DFT results

Compound & Symmetry & Case & Theory & Result & measured \\
\hline
HfWO4 & Cmmm & - & r2SCAN & d_max from W to its first coordination shell 2.059 angstrom & - \\
FeNbS4 & #10 & - & rev-vdW-DF2 & cell volume per atom 17.5 Å³/atom & - \\
MnAl4 & #229 & - & PBE & cell volume per atom 17.8 Å³/atom & - \\
Mg2SiGeO6 & #146 & - & GW (G0W0 from PBE) & computed smallest direct gap 7.745 eV & - \\
GeSb2Se4 & - & free-standing 2D crystal & HSE06@PBE & computed smallest direct gap 0.761 eV & - \\
PbGe & #216 & - & PET-OMAD-S (machine-learned potential) & polycrystalline longitudinal sound velocity 2.665 km/s; polycrystalline transverse sound velocity 1.165 km/s; θD from elastic constants 123.8 K & - \\
Co (cobalt metal) & #229 & - & LDA & total magnetic moment per atom 1.68 μB/atom & saturation moment per atom = 1.41 μB (bcc) \\
vacancy-ordered double perovskite Rb2SnCl6 & Fm-3m & +3% uniaxial strain along [110] & PBEsol & ΔE vs. the undeformed cell 1.237 meV per atom; σ (uniaxial, tension positive) 0.430 GPa & - \\
TeMoS6 & #123 & at 4 gigapascals & vdW-DF-C09 & cell volume per atom 27.9 Å³/atom & - \\
Ga4TeSe2S & #160 & ε_biax = +2.4% in the (0001) plane, all other strains zero & PBE+D3(BJ) & electron effective mass 0.11 m_e & - \\
CaCu5-type LaCo5 & - & - & WC & DOS within ~0.2 eV of EF 1.553 states/eV per atom; spin polarisation in the vicinity of the Fermi level -79.12 %; maximum spin magnetic moment on a single atom 1.430 μ_B & ordered moment = 1.6 μB (for Co, 293 K, time-of-flight neutron powder diffraction) \\
LiCuMn2O4 & #2 & (001) in-plane biaxial strain of -1.2% & PBE & cell volume per atom 11.8 Å³/atom & - \\